{"compound": "Hg3Cd4Se4S3", "space_group": "I-4m2", "method": "r2SCAN+rVV10", "formation energy per atom [eV per atom]": -0.5}
{"compound": "Ta3NbS6", "space_group": "P6322", "system": "(0001) surface", "method": "r2SCAN+rVV10", "work function Φ [eV]": 3.6}
{"compound": "Ge2 La3 Si1", "space_group": "Cmcm, #63", "system": "(010) surface", "method": "RPBE", "adsorption energy of atomic nitrogen at the GGA-RPBE level [eV]": -0.86}
{"compound": "Sc17HfZr7Al15C32", "space_group": "Cm", "method": "DFT (r2SCAN)", "modulus of elasticity in shear [GPa]": 122, "Young's modulus E [GPa]": 296}
{"compound": "HgSn11Se22", "space_group": "P-1", "method": "r2SCAN+rVV10", "K0 [GPa]": 29}
{"compound": "Cs1 Mg1 Si1 Te3", "space_group": "P-31m, #162", "method": "hybrid DFT (HSE06)", "computed band-gap energy [eV]": 2.5}
{"compound": "Nb1 S1", "space_group": "P-6m2, #187", "method": "DFT (r2SCAN)", "modulus of elasticity in shear [GPa]": 106, "Young's modulus E [GPa]": 267}
{"compound": "ordered Mg0.6Zn0.4O", "space_group": "R-3m, #166", "method": "DFT (r2SCAN)", "magnetic moment [μ_B/atom]": 0.0}
{"compound": "Ba1 O7 Sr1 Ta2", "space_group": "Immm, #71", "system": "(001) surface", "method": "DFT (r2SCAN)", "valence band maximum below the vacuum level [eV]": 4.5}
{"compound": "O4 Sc1 V2", "space_group": "P3121, #152", "method": "DFT (r2SCAN)", "theoretical density [g/cm3]": 4.60, "decomposition energy (negative if stable) [meV/atom]": 56, "crystal binding energy relative to isolated atoms [eV per atom]": 6.46, "DOS at the Fermi level [per eV per atom]": 0.13}
{"compound": "C1 Hf1 N2 Ti2", "space_group": "Immm, #71", "system": "(001) surface", "method": "BEEF-vdW, on RPBE's structures", "H adsorption energy (BEEF-vdW) [eV]": 0.10}
{"compound": "Be1 N2 Si1", "space_group": "Pca21, #29", "method": "DFT (r2SCAN)", "magnetic moment [μ_B/atom]": 0.0}
{"compound": "B2 Os1 Ta2", "space_group": "Pmmn, #59", "method": "DFT (PBEsol)", "theoretical density [g/cm3]": 16.23, "decomposition energy (negative if stable) [meV/atom]": 114, "DOS at the Fermi level [per eV per atom]": 0.34}
{"compound": "Co1 Mg6 O7", "space_group": "R-3, #148", "method": "HSE06, of the electrons alone, at long wavelengths", "refractive index n": 1.787, "birefringence": 0.000}
{"compound": "Cs1 Ga1 Se2", "space_group": "C2/m, #12", "system": "(001) surface", "method": "r2SCAN+rVV10", "remark": "perhaps lowered by a distortion", "surface energy per unit area [J m-2]": 0.2}
{"compound": "AuVO3", "space_group": "Pnna", "method": "r2SCAN+U", "magnetic moment [μ_B/atom]": 0.0}
{"compound": "ilmenite NiTiO3", "space_group": "R-3, #148", "method": "hybrid DFT (HSE06)", "formation energy per atom [eV per atom]": -2.5, "expt.": "formation enthalpy = -1202 kJ/mol (298 K, Kubaschewski's thermochemical tables)"}
{"compound": "Tm2Ru2Sn", "space_group": "Fdd2", "method": "DFT (r2SCAN)", "remark": "4f moments left out; the magnetic order is undecided", "highest magnetic moment on any atom [Bohr magnetons]": 0.31, "μ0M [T]": 0.06, "absolute spin polarisation at the Fermi level [%]": 6, "energy change from FM to the most stable non-FM ordering [meV per magnetic atom]": 2}
{"compound": "ordered NbAlGe0.5Si0.5", "space_group": "Pmma, #51", "method": "DFT (r2SCAN)", "formation energy per atom [eV per atom]": -0.4}
{"compound": "Ho2 Ru2 Sc1 Si3", "space_group": "Amm2, #38", "method": "DFT (r2SCAN)", "volume per atom [Å³ per atom]": 19}
{"compound": "As3 Ba3 Bi1", "space_group": "P213, #198", "method": "r2SCAN+rVV10", "theoretical density [g/cm3]": 5.86, "decomposition energy (negative if stable) [meV/atom]": 21, "crystal binding energy relative to isolated atoms [eV per atom]": 3.77}
{"compound": "Ni13 Tm6 Zn3", "space_group": "R-3m, #166", "method": "DFT (r2SCAN)", "remark": "4f levels left out", "computed band-gap energy [eV]": 0.0}
{"compound": "K15BaO(CN2)7(OH)", "space_group": "Cm", "method": "r2SCAN+rVV10", "magnetic moment [μ_B/atom]": 0.0}
{"compound": "As4 Ga4 Hg1 S1", "space_group": "R3m, #160", "method": "hybrid DFT (HSE06)", "formation energy per atom [eV per atom]": -0.4}
{"compound": "As1 P3 Si2 Ta1", "space_group": "Pnma, #62", "method": "DFT (r2SCAN)", "volume per atom [Å³ per atom]": 20}
{"compound": "Ag1 Cd7 Mg8 Te16", "space_group": "P-4, #81", "system": "(100) surface", "method": "DFT (r2SCAN)", "surface energy per unit area [J m-2]": 0.3}
{"compound": "Fe3 Ga2", "space_group": "C2/m, #12", "system": "(001) surface", "method": "DFT (r2SCAN)", "surface energy per unit area [J m-2]": 1.4}
{"compound": "Al6 Mg11 O32 Ti6", "space_group": "R-3m, #166", "method": "hybrid DFT (HSE06)", "computed band-gap energy [eV]": 4.9}
{"compound": "Co1 Fe4 Zn4", "space_group": "I4/mmm, #139", "method": "DFT (r2SCAN)", "highest magnetic moment on any atom [Bohr magnetons]": 2.78, "μ0M [T]": 1.27, "absolute spin polarisation at the Fermi level [%]": 18, "energy change from FM to the most stable non-FM ordering [meV per magnetic atom]": 70.4}
{"compound": "Ba8 Fe3 Ga1 S16", "space_group": "Pm, #6", "method": "hybrid DFT (HSE06)", "computed band-gap energy [eV]": 0.0}
{"compound": "Al2 Ge2 Na1 Ni2 O12 Sb1", "space_group": "C2, #5", "method": "r2SCAN+U", "highest magnetic moment on any atom [Bohr magnetons]": 1.69, "μ0M [T]": 0.00, "energy change from FM to the most stable non-FM ordering [meV per magnetic atom]": -1}
{"compound": "ordered Sc0.8In0.2N", "space_group": "R-3m, #166", "method": "r2SCAN+rVV10", "modulus of elasticity in shear [GPa]": 147, "Young's modulus E [GPa]": 359}